r2SCAN gives MnCo2Ge (P4/mmm) an atomic volume of 11.6 Å3/atom.
r2SCAN gives a neutral Ni vacancy in C15 Ni2Zr (Ni-rich) a defect formation enthalpy ΔHf of 2.57 eV.
r2SCAN predicts that an Al8In7Zn8YO32(110) slab (C2/m) has a surface energy per unit area of 1.47 J/m2.
r2SCAN gives MnSc8Al7F48 (P-1) (remark: the magnetic order is undecided) a maximum local magnetic moment of 3.25 μ_B, a saturation magnetisation μ_0M_s of 0.06 T and an energy of the lowest non-ferromagnetic order relative to the ferromagnetic state of 0.0 meV per magnetic atom.
Measurements on SmRbGeSe4 (P212121) find a band gap of 2.2 eV. DD-r2SCANH predicts that SmRbGeSe4 (P212121) (remark: 4f levels left out) has a computed bandgap energy of 2.96 eV.
r2SCAN predicts that NaBaRhH6 (F-43m) has an atomic volume of 13.1 Å3/atom.
r2SCAN predicts that Pt9Dy2Ge3 (C2/c) (remark: 4f levels left out) has a computed bandgap energy of 0.00 eV.
r2SCAN predicts that trinickel tellurate (Ni3TeO6) (R3) has an incompressibility of 186 GPa.
r2SCAN+rVV10 predicts that sulvanite-type NbCu3Te4 has a formation enthalpy of -0.10 eV per atom.
r2SCAN predicts that Sc2Li4O5 (R3m) has a mass per unit volume of 2.92 g/cm3, a ΔE vs. competing phases of 72 meV/atom and a cohesive energy (E_coh) of 5.43 eV per atom.
r2SCAN predicts that Ge at infinite dilution in ZrScN2 (P4/mmm) has an enthalpy of dissolution per Ge atom of 2.42 eV, a solution energy of Ge at the solubility limit of 2.89 eV and a misfit volume of Ge of 15.4 Å^3.
HSEsol predicts that Sn7NiGe16O48 (C2) has a mass per unit volume of 5.07 g/cm3 and a ΔE vs. competing phases of 125 meV/atom.
r2SCAN gives VLiCs2O4 (Cmc21) a mass per unit volume of 4.25 g/cm3, a ΔE vs. competing phases of -28 meV/atom and a cohesive energy (E_coh) of 4.81 eV per atom.
r2SCAN gives Zr27MnTe26 (P-6m2) (no spin) a mass per unit volume of 7.42 g/cm3, a cohesive energy (E_coh) of 4.92 eV per atom and a total DOS at the Fermi energy of 0.472 per eV per atom.
band alignment in G0W0 (on r2SCAN's bands) predicts that the (101) surface of Ba2ZnGe2O7 (P-421m) (remark: about 1.2 eV less on a face of like energy) has an electron injection barrier from CdTe at the most stable face (G0W0) of 3.01 eV.
HSE06 gives BaSc2F8 (C2/m) a computed smallest direct gap of 8.06 eV.
r2SCAN+U predicts that MnCa5O6 (C2/m) has a shear modulus of 78 GPa and an elastic modulus of 192 GPa.
r2SCAN gives Pb4NaRb3 (Cmcm) a computed smallest direct gap of 0.79 eV.
r2SCAN+rVV10, with faces that a learned potential relaxed and DFT didn't gives Sn3Au2 (P63/mmc) a 5 nm particle formation energy from slabs optimized with a machine learning potential rather than DFT of 0.052 eV per atom.
r2SCAN+rVV10 gives Cu4GeP8 (I41/a) an atomic volume of 16.4 Å3/atom.
r2SCAN gives TbGa3 (P63/mmc) a shear modulus of 48 GPa and an elastic modulus of 120 GPa.
r2SCAN gives the (110) surface of SrAg9Ga2 (I41/amd) a work function Φ of 3.72 eV.
r2SCAN predicts that In2MgSiN4 (I-42m) has a formation enthalpy of -0.68 eV per atom.
HSE06 gives SnHgCu2Te4 (I-4) a computed smallest direct gap of 0.35 eV and a computed Eg (with SOC) of 0.10 eV.